r2SCAN gives Zn4Te3Se (Cm) a formation energy of -0.49 eV atom⁻¹.
rVV10 predicts that CaSnCl4 (C2/m, no. 12) (remark: doubtful) has a hole effective mass (harmonic mean over directions) of 1.076 m0.
PBEsol gives YVO4 (I41/amd) a formation energy of -3.10 eV atom⁻¹.
r2SCAN predicts that CuLa2N2 (I4/mmm) has an electronic DOS in a window of about ±0.2 eV centered on the Fermi energy of 0.319 states/eV per atom, an intraband plasma frequency ωp (isotropic average) of 3.946 eV, a ħω_p,ab of 4.129 eV, a Drude plasma frequency for light polarized along c of 3.551 eV, an orientation-averaged ρλ product of 18.77 10⁻¹⁶ Ω m² and a ρλ perpendicular to the c-axis of 16.97 10⁻¹⁶ Ω m².
PBEsol predicts that KLiZnTe2 (P3m1, no. 156) has a formation energy of -0.79 eV atom⁻¹.
rev-vdW-DF2 predicts that ordered Al0.25In0.75P (P-43m, no. 215) has a calculated band gap Eg of 1.07 eV. In the lab, Al0.25In0.75P (alloy, P63mc) shows a band gap of 2.05 eV (nanostructure, 300 K, cathodoluminescence).
r2SCAN gives TaNO (C2/m) (-0.8% biaxial strain in the (001) plane) a total energy per atom referenced to zero strain of 2.688 meV per atom and an average in-plane stress (tensile positive) of -4.031 GPa.
HISS predicts that Ge3Si6C (Cm, no. 8) (uniaxial [001] strain of +1.5%) has a V/N of 18.7 Å³ per atom.
r2SCAN predicts that ordered In0.5Al0.5Sb (R3m, no. 160) (uniaxial [11-20] strain of -0.8%) has a total energy per atom referenced to zero strain of 0.467 meV per atom and a tension-positive uniaxial stress of -0.582 GPa.
r2SCAN predicts that IrRhCuSi (F-43m, no. 216) has a V/N of 12.6 Å³ per atom.
r²SCAN+D3(BJ) gives antimony telluride (Sb2Te3) (C2/m, no. 12) an a-axis lattice constant of 7.387 Å, a b of 4.260 Å, a lattice parameter c of 10.58 Å, a ρ_calc of 6.247 g/cm3, a mean nearest-neighbour (NN) spacing of 3.026 Å and a mean nearest-neighbour (NN) distance of antimony for a coordination number of 6 of 3.077 Å. Measurements on Sb2Te3 (R-3m) find a density of 6.29 g/cm³ (solid at its melting point).
r2SCAN predicts that ordered Al0.5In0.5P0.25As0.75 (C2/m, no. 12) has a formation energy of -0.19 eV atom⁻¹.
SevenNet-0 (machine-learned potential) gives ZrNb5 (Cmmm) a formation energy of 0.06 eV atom⁻¹.
r²SCAN+SOC gives Sc2RuMg2 (I4/mmm, no. 139) a formation energy of -0.36 eV atom⁻¹.
r2SCAN predicts that Mo2RhCu (Pmmm, no. 47) has a V/N of 14.1 Å³ per atom.
mBEEF predicts that HfOsCoGa (F-43m, no. 216) has a formation energy of -0.49 eV atom⁻¹.